F$_5$Na$_2$OP [Imm2, no. 44] by DFT (PBEsol) (remark: doubtful) => a 6.044 Å, cell length c 6.128 Å
Pb$_3$CdTe$_4$ (lead cadmium telluride) [Pmmm, no. 47], (001) biaxial strain, ε = +1% by r2SCAN meta-GGA => a 4.573 Å, length of lattice vector b 6.541 Å, cell length c 9.000 Å, crystallographic density D$_x$ 7.677 g/cm³, ⟨d$_{NN}$⟩ 3.168 Å, minimum first-shell coordination distance d$_{min}$ of Cd 3.095 Å
Ca2MgO3 [Immm] by DFT (PBEsol) => a 3.231 Å, length of lattice vector b 4.657 Å, cell length c 9.756 Å, crystallographic density D$_x$ 3.449 g/cm³, ⟨d$_{NN}$⟩ 2.240 Å
Au$_2$BaSeSiTe$_3$ [P1, no. 1], uniaxial strain ∥ [100]: +0.8% by HSE06 hybrid DFT => a 7.085 Å, length of lattice vector b 7.105 Å, cell length c 6.991 Å, crystallographic density D$_x$ 6.443 g/cm³, ⟨d$_{NN}$⟩ 2.577 Å, minimum first-shell coordination distance d$_{min}$ of Te 2.526 Å
Br$_5$CaClPb$_2$ [Cm, no. 8] by r2SCAN meta-GGA => a 17.29 Å, length of lattice vector b 4.412 Å, cell length c 7.924 Å, crystallographic density D$_x$ 4.887 g/cm³, ⟨d$_{NN}$⟩ 2.903 Å, β angle of the conventional unit cell 90.22 degrees
Cu$_2$GeTe$_3$ [Cm, no. 8] by r2SCAN meta-GGA => a 7.316 Å, length of lattice vector b 12.65 Å, cell length c 4.294 Å, crystallographic density D$_x$ 6.013 g/cm³, ⟨d$_{NN}$⟩ 2.565 Å, mean interatomic distance between germanium and its 4 nearest neighbouring atoms 2.664 Å [observed: Cu2GeTe3 (phase not stated): density = 5.92 g/cm³]
Ca-Bi compound Ca$_2$Bi$_3$ [C2/m, no. 12] by DFT (PBEsol) => a 9.047 Å, length of lattice vector b 9.002 Å, cell length c 4.379 Å, crystallographic density D$_x$ 7.498 g/cm³, ⟨d$_{NN}$⟩ 3.249 Å, mean interatomic distance between calcium and its 8 nearest neighbouring atoms 3.377 Å
WMoN (tungsten molybdenum nitride) [P2/m, no. 10] by r2SCAN meta-GGA => a 4.991 Å, length of lattice vector b 2.872 Å, cell length c 5.295 Å, crystallographic density D$_x$ 13.55 g/cm³, ⟨d$_{NN}$⟩ 2.148 Å, β angle of the conventional unit cell 108.4 degrees
Na2LaBiS4 [P2/m], +1.5% uniaxial strain along [100] by r2SCAN meta-GGA => a 7.200 Å, length of lattice vector b 4.129 Å, cell length c 7.140 Å, crystallographic density D$_x$ 4.345 g/cm³, ⟨d$_{NN}$⟩ 2.882 Å, minimum first-shell coordination distance d$_{min}$ of La 2.883 Å
Ba-Pt-Zn-In compound BaPtZnIn [R3m, no. 160], uniaxial strain ∥ [0001]: -0.75% by r2SCAN meta-GGA => a 4.514 Å, cell length c 18.05 Å, crystallographic density D$_x$ 8.019 g/cm³, ⟨d$_{NN}$⟩ 2.880 Å, minimum first-shell coordination distance d$_{min}$ of Pt 2.606 Å, longest Pt bond length in the first coordination shell 2.822 Å
CdAs$_2$ (cadmium arsenide) [I4$_1$22, no. 98] by DFT (PBEsol) => a 7.960 Å, cell length c 4.672 Å, crystallographic density D$_x$ 5.885 g/cm³, ⟨d$_{NN}$⟩ 2.533 Å, minimum first-shell coordination distance d$_{min}$ of As 2.453 Å, longest As bond length in the first coordination shell 2.692 Å [observed: a = 7.954, c = 4.678 Å, density = 5.88 g/cm³ (tetragonal)]
BiGe$_2$SbSe$_5$ [Cm, no. 8] by r2SCAN meta-GGA => a 12.87 Å, length of lattice vector b 5.759 Å, cell length c 9.090 Å, crystallographic density D$_x$ 5.828 g/cm³, ⟨d$_{NN}$⟩ 2.610 Å, β angle of the conventional unit cell 132.6 degrees